DFT results

With r²SCAN, we obtain for 27R-SiC [R3m] a mh* (harmonic average over directions) of 0.600 m₀. As measured, SiC (phase not stated) has a hole mass of 1 m_e (mean value). Calculations on CuPt-ordered GaAlAs₂ [R3m, no. 160] (-1.5% [0001] uniaxial strain) with GFN1-xTB (tight binding) yield a strain-induced change in total energy of 1.513 meV per atom and a tension-positive uniaxial stress of -1.423 GPa. With MACE-MPA-0 (machine-learned potential), we obtain for hexagonal Mo₂NbN₃ [P6̄, no. 174] (+0.75% [0001] uniaxial strain) a strain-induced change in total energy of 0.454 meV per atom and a tension-positive uniaxial stress of 1.784 GPa. With DFT-LDA, we obtain for orthorhombic SbSBr [Pnma, no. 62] ((100) plane strained biaxially by -1.2%) a V/N of 24 Å^3/atom. Experimentally, unstrained SbSBr (Pnma) has a volume of 26.18 Å³/atom (diffraction). Calculations on orthorhombic CdS₂V₂O₁₀ [Fddd, no. 70] with PBE+U yield a max. atomic spin moment ms of 1.950 μB. Calculations on cubic Li₂PdIn [F4̄3m, no. 216] (5 GPa) with GGA-PBE yield a V/N of 16 Å^3/atom. With SevenNet-l3i5 (machine-learned potential), we obtain for tetragonal BaH₂GeO₄ [I4̄2d, no. 122] an enthalpy of formation of -1.8 eV/atom. With GGA-PBE, we obtain for hexagonal WVSe₂Te₂ [P6̄m2, no. 187] a net magnetic moment μ of 0.1 μB/atom. With GW (G0W0@PBE), we obtain for trigonal LiGaO₂ [P3m1, no. 156] a computed direct band gap of 2.491 eV. Experiment gives LiGaO2 (orthorhombic, Pna21) a band gap of 5.6 eV. With GGA-PBE, we obtain for tetragonal PtCoB₂ [I4̄m2, no. 119] ((001) plane strained biaxially by +0.5%) a V/N of 9 Å^3/atom. Calculations on hexagonal MoReSe₄ [P6̄m2, no. 187] with r2SCAN+rVV10 yield a mean density of states in a window of roughly ±0.2 eV centred on EF of 0.376 states/eV per atom, a spin polarisation near the Fermi level of 80.56 % and a max. atomic spin moment ms of 0.950 μB. Calculations on a two-dimensional structure of TiSSe with WC (remark: doubtful) yield a mean density of states in a window of roughly ±0.2 eV centred on EF of 0.187 states/eV per atom. Calculations on tetragonal Sc₂BGe₂ [I4/mmm, no. 139] with GGA-PBE yield an enthalpy of formation of -0.1 eV/atom. With rigid-ion Morse (force field), we obtain for trigonal GeSiO₄ [P321, no. 150] (62% unlike-species pairs, P321 ordering) a V/N of 19 Å^3/atom. With GGA-PBE, we obtain for WC-type NbN [P6̄m2, no. 187] a calculated density of 8.123 g cm⁻³, a mean nearest-neighbour distance of 2.235 Å, a lattice parameter along the a axis of 2.960 Å, a c of 2.881 Å and a smallest separation between any niobium atom and another atom of 2.235 Å. In the lab, NbN (P-6m2) shows a = 2.95, c = 2.772 Å (WC type, N-deficient, NbN0.80-NbN0.90). In the lab, NbN (phase not stated) shows a density of 8.41 g/cm³ (X-ray). With r²SCAN, we obtain for K2PtCl6-type Rb₂TeCl₆ (remark: without LO-TO splitting) an ω_max(Γ) of 292 cm-1. When Rb2TeCl6 (Fm-3m) is measured, the highest zone-centre phonon is 300 cm⁻¹ (powder, Raman). Calculations on trigonal ZrPtSe₄ [P3̄m1, no. 164] ((0001) plane strained biaxially by +0.8%) with vdW-DF-cx yield a mean density of states in a window of roughly ±0.2 eV centred on EF of 0.149 states/eV per atom. Calculations on BaSe [Fm-3m] (on the lattice of BaS) with r²SCAN yield a B0 of 59 GPa. In the lab, unstrained BaSe (Fm-3m) shows a bulk modulus of 41.5 GPa. Calculations on Cs2AgMn3F12 [R-3m] with PBE+U yield a lattice parameter along the a axis of 7.733 Å and a c of 18.20 Å. Calculations on trigonal ZrSi₃O₈ [P3, no. 143] (1.5 GPa) with MACE-MPA-0 (machine-learned potential) yield a V/N of 18 Å^3/atom. Calculations on rhombohedral Cu₂Ag₄GaSi [R3̄m, no. 166] with DFT-LDA (remark: doubtful: it includes the strain energy of another functional's geometry) yield an enthalpy of formation of 0.1 eV/atom. With SevenNet-l3i5+D3(BJ) (machine-learned potential), we obtain for YSc5In2N8 [R3m] an enthalpy of formation of -1.5 eV/atom. Calculations on Hg6S2Se3Te [P3m1] with PET-OMAD-S+D3(BJ) (machine-learned potential) yield a V/N of 28 Å^3/atom. Calculations on trigonal Mg₄As₂O₉ [P3̄c1, no. 165] ((0001)-plane biaxial strain: -3.6%, cell clamped out of plane) with GGA-PBE yield a computed direct band gap of 3.681 eV. With r²SCAN, we obtain for orthorhombic ZnHgSSe [Pmm2, no. 25] a computed direct band gap of 0.502 eV. Calculations on trigonal Al₃P₂As [P3m1, no. 156] with GGA-PBE yield an enthalpy of formation of -0.6 eV/atom. With PET-OMAD-S (machine-learned potential), we obtain for trigonal TiMoCN [P3m1, no. 156] an enthalpy of formation of -0.6 eV/atom. Calculations on orthorhombic Cu₂BrI [Pmc2₁, no. 26] with GFN1-xTB (tight binding) yield a conduction-band effective mass of 0.23 m₀. Calculations on Zr3Ta3Pb4 [Amm2] with GGA-PBEsol yield a mean density of states in a window of roughly ±0.2 eV centred on EF of 0.549 states/eV per atom. Calculations on tetragonal BaCaSn₂O₆ [P4/mmm, no. 123] with DFT-LDA (remark: doubtful) yield a mh* (harmonic average over directions) of 1.033 m₀. With CHGNet 0.3.0+D3(BJ) (machine-learned potential), we obtain for monoclinic CdZn₅O₆ [Cm, no. 8] ((010) plane strained biaxially by -4.5%) a V/N of 12 Å^3/atom. Calculations on Ti4W2AlSn [R-3m] with r²SCAN (remark: doubtful: it includes the strain energy of another functional's geometry) yield an enthalpy of formation of -0.2 eV/atom.